Computed values

crystal	symmetry	case	functional	V/N [Å3/atom]	lab value
PdAuPtSn2	P3m1	-	r2SCAN+rVV10	19.3	-
ZnSr2Si	Amm2	-	HSEsol	29.2	-
L12 MnNi3	Pm-3m	+1% uniaxial strain along [110]	PET-OMat-S (machine-learned potential)	11.3	unstrained MnNi3 (Pm-3m): volume 11.60 Å³/atom (diffraction)
TaLuS4	C2/c	-	B3LYP+SOC	22.1	-
PtMo	Pmma	under uniaxial strain of +0.5% in the [001] direction	hybrid DFT (HSE06)	14.9	-
SbB3N4	P-4m2	-	GFN1-xTB (tight binding)	8.1	-
hafnium germanate (HfGeO4)	I41/amd	-	SevenNet-l3i5 (machine-learned potential)	11.8	HfGeO4 (I41/a): volume 10.34 Å³/atom (diffraction)
WVRu6	P-6m2	-	GAM	13.9	-
Pd2AgZn	Fm-3m	-	hybrid DFT (HSE06)	15.3	-
cadmium(II) telluride (CdTe)	-	under uniaxial strain of -0.8% in the [110] direction	hybrid DFT (HSE06)	35.2	unstrained CdTe (F-43m): volume 34.01 Å³/atom (diffraction)
PdBaAs	P-6m2	-	PET-OMat-S (machine-learned potential)	26.9	-
TiGeO4	Cmmm	5 GPa	SCAN+rVV10	9.7	-
1T-HfS2	P-3m1	at 1.5 GPa	DFT-LDA	20.0	-
AlGa2YN4	Pmm2	-	SevenNet-0 (machine-learned potential)	12.9	-
VWN	P2/m	-	PET-OMAD-S (machine-learned potential)	11.0	-
dizinc stannate (Zn2SnO4)	I-42m	-	DFT (PBEsol)	14.2	-
SnGaKS4	I-4	-	DFT (PBEsol)	27.8	-
CdAg2GeS2Te2	Fmm2	-	SCAN+rVV10	26.7	-
palladium monotelluride (PdTe)	Cmcm	-	DFT (r2SCAN)	21.7	PdTe (P63/mmc): volume 21.17 Å³/atom (diffraction)
Ba2ZnF6	P-3m1	+1.5% uniaxial strain along [0001]	DFT-LDA	13.5	-
Zr2HfS6	C2/m	-	SCAN+rVV10	22.3	-
LuVS4	C2/c	-	hybrid DFT (HSE06)	19.5	-
InBaSiH	P3m1	-	hybrid DFT (HSE06)	23.3	-
β-gallium monosulfide	-	-	r2SCAN+D3(BJ)	21.4	volume 21.57 Å³/atom (diffraction)
B4N2PAs	P3m1	12 GPa	DFT (r2SCAN)	8.8	-
Ni2CoFe6Si3	Imm2	-	DFT (r2SCAN)	11.0	-
Al3PtIr2Ti3	P-62m	-	DFT (PBEsol)	15.1	-
tungstyl chloride (WO2Cl2)	Pmc21	ε_biax = -2% in the (100) plane	rVV10	23.2	-
Mg2Ba3As4	C2/m	1.5 GPa	DFT (r2SCAN)	28.8	-
GaIn5As3PSb2	P1	ε_biax = -2.4% in the (010) plane	r2SCAN+D3(BJ)-ATM	28.0	-
ordered Hf0.5Ti0.5Ge2	Amm2	ε_biax = +1.2% in the (001) plane	DFT (r2SCAN)	17.2	-
Sb4O2S2TeSe	Cm	+1% uniaxial strain along [010]	rVV10	25.0	-